DFT results

When the (0001) surface of Co2PtTe6 (P-31m) (no spin) is calculated with DFT (PBEsol), the work function is 4.8 eV.

Measurements on Li2BaSi (Pmmn) find a volume of 25.00 Å³/atom (diffraction). When Li2BaSi (Pmmn) is calculated with r2SCAN+rVV10, the volume is 24 Å³/atom.

When MgAl2GeN4 (Pc) is calculated with HSE06 hybrid DFT, the theoretical least direct gap is 4.61 eV, the density is 3.91 g/cm³ and the energy above competing phases is 16 meV/atom.

When La4RuSi5O18 (P1) is calculated with r2SCAN meta-GGA, the volume is 14 Å³/atom.

When FeNi7 (P4/mmm) is calculated with r2SCAN meta-GGA, the formation energy is -0.1 eV/atom.

We ran r2SCAN meta-GGA on the (01-15) face of ordered ErGa0.5Al1.5 (R-3m) and found that its surface energy is 1.4 J/m2.

We ran r2SCAN meta-GGA on the (021) surface of ZrPd2Zn (Pmmn) and found that its work function is 4.2 eV.

We ran r2SCAN meta-GGA on the (131) surface of As2Se5 (Fdd2) (remark: perhaps lowered by a distortion) and found that its surface energy is 0.2 J/m2.

Measurements on Al2SiO5 (Pnma) find a band gap of 9.1 eV (single crystal, XPS valence edge plus core-level electron energy loss onset). We ran HSE06 hybrid DFT on sillimanite (Al2SiO5) and found that its theoretical band gap is 7.1 eV.

When ordered Cd0.2Zn0.8Te0.2Se0.8 (I-4m2) is calculated with r2SCAN+rVV10, the shear modulus is 25 GPa and the Young's modulus is 65 GPa.

When ordered Cd0.5Zn0.5Te (P-4m2) is calculated with r2SCAN+rVV10, the shear modulus is 18 GPa and the Young's modulus is 48 GPa.

We ran r2SCAN meta-GGA on the (131) face of Ca2Pd4Ga3 (Cmce) and found that its surface energy is 1.1 J/m2.

We ran r2SCAN meta-GGA on Hf4GaC2 (P63/mmc) and found that its bulk modulus is 151 GPa.

When MnNi3Ga (Amm2) is calculated with r2SCAN meta-GGA, the magnetic moment is 0.9 μB/atom.

When the (100) surface of Sc2MgGa2 (P4/mbm) is calculated with r2SCAN meta-GGA, the work function is 3.9 eV.

When CaNb2O4 (Pbcm) is calculated with r2SCAN+rVV10, the magnetic moment is 0.0 μB/atom.

We ran HSE06 hybrid DFT on Li2ZnGeO4 (Pc) and found that its magnetic moment is 0.0 μB/atom.

We ran r2SCAN+rVV10 on the (001) face of CeHf2N4 (Pnma) and found that its ionization potential is 4.5 eV.

We ran r2SCAN+U on Mg2CoTa2O8 (C2/c) and found that its shear modulus is 70 GPa and its Young's modulus is 183 GPa.

When Ag2AlBSe4 (I-4) is calculated with r2SCAN meta-GGA (remark: no self-trapped carrier was found), the hole self-trapping energy is 0.00 eV.

When La7BiInAl7O24 (P1) is calculated with r2SCANh, the theoretical band gap is 5.5 eV.

When the (01-11) surface of Sr3MnTi2O9 (P-3m1) (on: cation) is calculated with r2SCAN+U, the adsorption energy of CO on a metal or metalloid ion is -0.66 eV.

When Sc4Rh7Ge6 (Im-3m) is calculated with r2SCAN meta-GGA, the formation energy is -1.0 eV/atom.

We ran HSEsol on ScCd8Al7Sb8Te8 (P1) and found that its magnetic moment is 0.0 μB/atom.